First-principles data

We ran revPBE on rhombohedral BaTiO₃ (R3m) (remark: doubtful: it includes the strain energy of another functional's geometry) and found that its energy relative to the P4mm phase is -2.47 meV/atom.

We ran DFT-PBE on rhombohedral SnGeS₂ (R3̄m) and found that its V/N is 22.4 A^3/atom.

We ran DFT-PBE on orthorhombic Fe₃MnNi₂B₆ (Amm2) and found that its electronic DOS in a window of about ±0.4 eV centered on the Fermi energy is 0.515 states/eV per atom, its spin polarization ratio near the Fermi energy is -22.78 % and its largest local spin magnetic moment μ_spin is 2.003 μB.

When 4H-Ge (P63/mmc) is calculated with DFT-PBEsol, the unit-cell parameter a is 4.017 Å, the lattice parameter c is 13.16 Å, the ρ is 5.245 g/cm3, the mean nearest-neighbor separation is 2.458 Å, the shortest Ge nearest-neighbour distance is 2.454 Å and the longest Ge bond length in the first coordination shell is 2.478 Å. Measurements on it find a = 3.99, c = 13.107 Å (4-layer polytype, powder X-ray diffraction refinement). Measurements on Ge (diamond type, Fd-3m) find a density of 5.35 g/cm³.

When HgTe (F-43m) is calculated with LAK (remark: without LO-TO splitting), the highest Γ-point phonon frequency is 85 cm^-1. Experiment gives HgTe (zinc blende, F-43m) a highest zone-centre phonon of 116 cm⁻¹ (film, 1.5 K, resonant Raman scattering).

When cubic Cs₂RbYCl₆ (Fm3̄m) is calculated with DFT-PBEsol, the calculated lowest direct bandgap is 4.831 eV.

We ran DFT (LDA) on trigonal CoNi₂ (P3̄m1) (+6.75% [11̄00]/[0001] shear strain) and found that its total magnetic moment per atom is 1.02 Bohr magnetons per atom.

We ran CHGNet 0.3.0 (machine-learned potential) on HgBa2Ca2Cu3O8 (P4/mmm) (+0.75% biaxial strain in the (100) plane) and found that its V/N is 15.4 A^3/atom.

When B2 CoAl is calculated with DFT-r2SCAN (remark: without LO-TO splitting), the highest Γ-point phonon frequency is 350 cm^-1.

When rock-salt SnTe (Fm-3m) (+2% biaxial strain in the (001) plane, other dimensions held) is calculated with DFT-PBEsol, the energy difference ΔE with respect to the unstrained lattice is 9.685 meV/atom and the average in-plane stress (σ_xx + σ_yy)/2 (tensile > 0) is 2.569 GPa.

When Mg2CdZnO4 (C2/m) is calculated with DFT-PBEsol (remark: doubtful), the direction-averaged hole mass m_h (harmonic mean) is 0.707 m_0.

When rhombohedral Li₄Cl₃Br (R3̄m) is calculated with PET-OMat-S (machine-learned potential), the V/N is 18.0 A^3/atom.

We ran PET-OMAD-S+D3(BJ) (machine-learned potential) on rhombohedral Sb₂Se₃ and found that its polycrystalline shear modulus in the Voigt-Reuss-Hill approximation is 23.17 GPa, its VRH Young's modulus is 60.13 GPa, its C11 is 82.91 GPa, its C12 is 28.67 GPa, its C13 is 38.46 GPa and its C33 is 68.51 GPa.

When Mn3NiN (P4/mmm) (+0.5% uniaxial strain along [110]) is calculated with DFT-PBEsol, the electronic DOS in a window of about ±0.2 eV centered on the Fermi energy is 0.938 states/eV per atom, the spin polarization ratio near the Fermi energy is 49.31 %, the largest local spin magnetic moment μ_spin is 2.734 μB and the energy difference ΔE with respect to the unstrained lattice is 0.228 meV/atom.

When GeSc2SeTe3 (Imm2) (+3% biaxial strain in the (100) plane) is calculated with DFT-PBE, the calculated band gap E_g is 0.36 eV.

When α-Co (P6₃/mmc) (biaxially strained by -0.8% in the (0001) plane) is calculated with PW91, the V/N is 10.7 A^3/atom. Experimentally, unstrained Co (P63/mmc) has a volume of 11.07 Å³/atom (diffraction).

We ran DFT-PBE on monoclinic RuNiGe₂ (P2₁) (biaxially strained by +1.5% in the (010) plane, cell otherwise fixed) and found that its mean nearest-neighbor separation is 2.457 Å, its shortest Ru nearest-neighbour distance is 2.475 Å and its longest Ru bond length in the first coordination shell is 3.062 Å.

We ran WC on TiTaCu2 (Pmmm) (on the lattice of TiTaAl2) and found that its electronic DOS in a window of about ±0.2 eV centered on the Fermi energy is 1.084 states/eV per atom and its Fermi velocity averaged over the Fermi surface is 3.674 10⁵ m/s.

When Ti8CN3 (C222) is calculated with DFT-PBEsol, the unit-cell parameter a is 5.840 Å, the b is 8.795 Å, the lattice parameter c is 5.843 Å, the ρ is 4.836 g/cm3, the mean nearest-neighbor separation is 2.043 Å and the shortest C nearest-neighbour distance is 2.058 Å.

We ran rev-vdW-DF2 on MnPS3 (C2/m) (-3% biaxial strain in the (001) plane) and found that its largest local spin magnetic moment μ_spin is 4.099 μB, its energy difference ΔE with respect to the unstrained lattice is 16.17 meV/atom and its average in-plane stress (σ_xx + σ_yy)/2 (tensile > 0) is -4.404 GPa. Measurements on unstrained MnPS3 (monoclinic layered, antiferromagnetic, C2/m) find an ordered moment of 4.43 μB (for Mn, neutron powder diffraction).

When rhombohedral Sn₃Si₇ (R3m) (biaxially strained by -2.4% in the (0001) plane, cell otherwise fixed) is calculated with HSEsol, the calculated band gap E_g is 0.42 eV.

When TiCoSi (Pnma) (+1.5% uniaxial strain along [010]) is calculated with DFT (LDA), the electronic DOS in a window of about ±0.4 eV centered on the Fermi energy is 0.762 states/eV per atom, the energy difference ΔE with respect to the unstrained lattice is 2.150 meV/atom and the uniaxial normal stress (compression negative) is 3.177 GPa.

We ran DFT-PBE on In5PAs2Sb2 (R3m) (+2% biaxial strain in the (0001) plane) and found that its energy difference ΔE with respect to the unstrained lattice is 6.867 meV/atom and its average in-plane stress (σ_xx + σ_yy)/2 (tensile > 0) is 1.695 GPa.

We ran DFT-PBE on tetragonal Ca₂ZrSnO₆ (P4/mmm) and found that its V/N is 14.0 A^3/atom.